Ca3Hg3Mg2 in No. 193; DFT (r2SCAN); mean atomic volume 26.4 Å³/atom
Al3S4 in No. 227; DFT (r2SCAN); mean atomic volume 18.0 Å³/atom
Al4Be16Rh3Ru in No. 215; DFT (r2SCAN); mean atomic volume 9.4 Å³/atom
ordered Ta1.5Nb1.5Ga in No. 155; DFT (r2SCAN); mean atomic volume 17.2 Å³/atom
Be3MgN4Si in No. 84; hybrid DFT (HSE06); mean atomic volume 8.1 Å³/atom
As2La4NdO6P2Ru4 in No. 139; DFT (PBEsol); mean atomic volume 17.2 Å³/atom
AsGaGe2 in No. 160; DFT (r2SCAN); mean atomic volume 22.9 Å³/atom
LaMo3O6 in No. 2; hybrid DFT (HSE06); mean atomic volume 12.8 Å³/atom
Co2FeSc in No. 225; DFT (r2SCAN); mean atomic volume 13.2 Å³/atom
Hf2MoOZr in No. 123; DFT (r2SCAN); mean atomic volume 16.7 Å³/atom
CaHfN2 in No. 166; r2SCAN+rVV10; mean atomic volume 12.9 Å³/atom
ScWN3 in R-3; DFT (r2SCAN); mean atomic volume 11.7 Å³/atom
InMg2SbSe2 in No. 44; DFT (r2SCAN); mean atomic volume 29.6 Å³/atom
CuGaGe2P4 in No. 7; r2SCAN+rVV10; mean atomic volume 19.2 Å³/atom
AlGeSe3 in No. 148; rev-vdW-DF2; mean atomic volume 23.4 Å³/atom
GeHf3O16Zr4 in No. 81; hybrid DFT (HSE06); mean atomic volume 10.9 Å³/atom
beta-MgMoO4 in C2/m; DFT (r2SCAN); mean atomic volume 13.4 Å³/atom; vs experiment: volume = 13.23 Å³/atom (293 K, diffraction)
B2C6Li3 in No. 191; DFT (r2SCAN); mean atomic volume 7.7 Å³/atom
Br4Sb in No. 65; r2SCAN+rVV10; mean atomic volume 31.7 Å³/atom
SbTe in No. 164; rev-vdW-DF2; mean atomic volume 32.4 Å³/atom
beta-manganese dioxide; r2SCAN+U; mean atomic volume 9.2 Å³/atom; vs experiment: volume = 9.25 Å³/atom (diffraction)
AgCu3Mg4Sb4 in No. 120; r2SCAN+rVV10; mean atomic volume 20.0 Å³/atom
D1a Ni4W; DFT (r2SCAN); mean atomic volume 11.4 Å³/atom; vs experiment: volume = 11.67 Å³/atom (diffraction)
NiPt3O4 in Cmmm; r2SCAN+U; mean atomic volume 12.4 Å³/atom
B1 indium monoselenide; r2SCAN+rVV10; mean atomic volume 24.8 Å³/atom
Al2BaO6V in No. 36; r2SCAN+U; mean atomic volume 13.3 Å³/atom
CdPSb in No. 91; DFT (r2SCAN); mean atomic volume 27.0 Å³/atom
CuScTe4Tl2Zn in No. 160; DFT (r2SCAN); mean atomic volume 30.0 Å³/atom
O6ScY3 in No. 206; r2SCAN0; mean atomic volume 14.0 Å³/atom
sodium aurate in No. 14; DFT (r2SCAN); mean atomic volume 13.2 Å³/atom
O7Te2Tl2 in No. 1; DFT (r2SCAN); mean atomic volume 14.7 Å³/atom
MgSnTe2 in No. 123; r2SCAN+rVV10; mean atomic volume 29.1 Å³/atom